[MACE-MPA-0 (machine-learned potential)] β-lithium orthotantalate, uniaxially strained by -1% along [001]: cell volume per atom = 9.7 Å³/atom [observed: unstrained Li3TaO4 (C2/c): volume = 9.43 Å³/atom (293 K, diffraction)]
[r²SCAN+D3(BJ)] PS2 (P-3m1): compression modulus = 50 GPa
[r2SCAN] orthorhombic Cu₃InSn₃Bi (Pmm2), under 3 GPa pressure: unit-cell edge length a = 4.388 angstrom, length of lattice vector b = 8.148 angstrom, length of lattice vector c = 4.861 angstrom, density ρ = 8.318 g/cm³, ⟨d_NN⟩ = 2.654 angstrom, shortest Cu–X distance (X in the first shell) = 2.516 angstrom
[LDA] cubic MnPtCoAl (F4̄3m): cell volume per atom = 12.5 Å³/atom
[r2SCAN] tetragonal Ag₆GeSO₈ (I4₁/amd): formation energy = -0.89 eV/atom
[r2SCAN] hexagonal La₂AsTe (P6₃/mmc) (remark: without LO-TO splitting): ω_max(Γ) = 174 1/cm
[MACE-MPA-0 (machine-learned potential)] rhombohedral Nb₂Fe₃Co (R3̄m): Hill shear modulus = 50.91 GPa, isotropic Young's modulus in the Voigt–Reuss–Hill (VRH) scheme = 138.9 GPa, C11 = 245.1 GPa, C12 = 134.6 GPa, C13 = 127.9 GPa, C33 = 258.4 GPa
[PBEsol] orthorhombic RbMg₃CdP₃ (Pmm2), cell parameters taken from CsMg₃CdP₃: CBM effective mass = 0.38 m_0
[PBEsol] Au7Al (I4/mmm): formation energy = -0.13 eV/atom
[MS0] cubic Ba₂IrScO₆ (Fm3̄m): density of states within about 0.2 eV of the Fermi energy = 0.296 states/eV per atom, DOS spin polarization near E_F = -93.08 %, highest spin moment of any atom = 1.107 μB
[PBEsol] cubic LiS (lithium disulfide) (F4̄3m): formation energy = -0.28 eV/atom
[r2SCAN] Rh2NiCuAl4 (Amm2), at 20 GPa: density of states within about 0.2 eV of the Fermi energy = 0.336 states/eV per atom
[rev-vdW-DF2] MoS2 (Pa-3), at 2 GPa: magnetization M = 0.42 Bohr magnetons per atom
[r2SCAN] Nb4W (I4/m): density of states within about 0.2 eV of the Fermi energy = 1.134 states/eV per atom
[r2SCAN] tetragonal NbAu₆Ni (P4/mmm): cell volume per atom = 16.8 Å³/atom
[HSE06] orthorhombic Rb₂MgIBr₃ (Immm), under 1.5 GPa pressure: cell volume per atom = 35.3 Å³/atom